DFT results

Compound  Symmetry  Case  Functional  Remark  Result  experiment
monoclinic Hg2O4W  C2/c, #15  neutral mercury vacancy defect, 28-atom cell, chemical potentials of the pure elements  DFT-PBEsol  -  energy of formation 1.25 eV  -
orthorhombic GeIrSi2Sr  Fmm2, #42  -  rMS-RPBEl  -  density of states within about 0.4 eV of the Fermi energy 0.364 states/eV per atom  -
tetragonal GaNbZn  P4/nmm, #129  -  PET-OMAD-S (machine-learned potential)  -  second-order elastic constant C44 9.01 GPa; VRH Poisson's ratio 0.368; longitudinal wave speed c_L in a polycrystal 4.769 km s⁻¹; polycrystalline shear wave velocity 2.178 km s⁻¹; Debye temperature Θ_D from the average sound velocity 294.1 K  -
CrB-type ScSi  -  iridium dopant on a silicon site, on 1 of 14 sublattice sites  AM05  -  density of states within about 0.4 eV of the Fermi energy 0.596 states/eV per atom  -
monoclinic CdSe2Te2Zn3(010)  Cm, #8  10.5 Å thick  DFT-r2SCAN  -  electron affinity 3.68 eV  -
orthorhombic AgSn5  Fmmm, #69  indium dopant on a silver site, on 1 of 4 sublattice sites  rev-vdW-DF2  -  density of states within about 0.4 eV of the Fermi energy 0.474 states/eV per atom  -
cubic ClCu6InO8  Fm-3m, #225  neutral oxygen vacancy defect, 32 atoms per supercell  DFT-HSE06  -  density of states within about 0.4 eV of the Fermi energy 0.325 states/eV per atom  -
orthorhombic CdF4H2  Fddd, #70  -  DFT-HSE06  -  50th-percentile optical transition energy 17.27 eV  -
Sc3Ga2N5  -  (001) film, about 8 Å thick ({110} on the underlying cubic axes), with As for the outermost N  DFT-PBEsol  -  avg. NN distance r_NN 2.221 Å; z_max − z_min of the atomic positions 8.391 Å; nearest-neighbor distance between a substituted site and the rest of the film 2.522 Å  -
tetragonal BiHfZr  I4mm, #107  neutral bismuth vacancy defect, 27 atoms per supercell  OFR2  -  density of states within about 0.4 eV of the Fermi energy 0.853 states/eV per atom  -
cubic LiPdScSn  F-43m, #216  lead dopant on a tin site, on 1 of 8 sublattice sites  DFT-r2SCAN  -  calculated largest eigenvalue gap in the neighborhood of the Fermi level 0.469 eV; calculated energy of the lowest unoccupied state relative to the highest occupied state 0.469 eV  -
hexagonal BFeTa(10-10)  P-62m, #189  15.3 Å thick  DFT-PBEsol  -  work function φ 3.92 eV  -
rhombohedral Br6K2LaRb  R3, #146  -  DFT-HSE06  -  calculated largest eigenvalue gap in the neighborhood of the Fermi level 5.885 eV; calculated energy of the lowest unoccupied state relative to the highest occupied state 5.885 eV  -
monoclinic InO4Pd2  C2/c, #15  gallium dopant on an indium site, on 1 of 4 sublattice sites  DFT-HSE06  -  density of states within about 0.4 eV of the Fermi energy 0.086 states/eV per atom  -
β-Al2O5Ti  Cmcm, #63  -  DFT-r2SCAN  -  unit-cell edge length a 3.592 Å; lattice parameter b 9.347 Å; cell parameter along the c axis 9.671 Å  a = 3.6 Å (pseudobrookite, Cmcm setting, single-crystal X-ray diffraction, on the paper's own axes)
triclinic In6IrSSe2  P1, #1  tin dopant on an indium site (site 6 of 6), dopant: Sn, 3.33%  DFT-r2SCAN  doubtful: the cells may differ in a second way, such as a distortion that only some of them made, so their differences needn't come from the stated change  density of states within about 0.4 eV of the Fermi energy 0.182 states/eV per atom  -
Zr2Ir3In2  R-3m  -  DFT (LDA)  -  density of states within about 0.4 eV of the Fermi energy 0.369 states/eV per atom  -
Co2SiZn  -  (110) thin film, approximately 11 Å thick, indexed in the ordered unit cell, with Fe on the outermost Co sites  DFT-PBEsol  -  magnetization M 0.29 μ_B/atom  -
tetragonal CoFeMnPd  P4mm, #99  -  PBEsol+DMFT  -  calculated bandgap energy 0.00 eV  -
Hf3ZrN2  C2/m  F substituting for N (next to 4 Hf and 2 Zr), 1 in 12  SOGGA  -  density of states within about 0.4 eV of the Fermi energy 0.658 states/eV per atom  -
orthorhombic Ag2F7MgSc  Imm2, #44  oxygen dopant on a fluorine site (site 1 of 6), on 1 of 28 sublattice sites  DFT-HSE06  -  substitutional energy 3.86 eV  -
CoNi2  -  (0001) thin film, around 12 Å thick, {111} surface in the parent cubic setting, substitutional Cu on the outermost Ni sites  BLYP  -  work function φ 4.74 eV  -
orthorhombic AgBaSi(100)  Immm, #71  6.7 Å thick  HISS  -  calculated bandgap energy 0.00 eV  -
YAu2Zn5  C2/m  -  DFT-PBEsol  -  unit-cell edge length a 10.73 Å; lattice parameter b 7.536 Å; cell parameter along the c axis 3.625 Å; crystal density 9.741 g/cm³; avg. NN distance r_NN 2.627 Å; average distance between Au and its 7 nearest neighbours 2.635 Å  -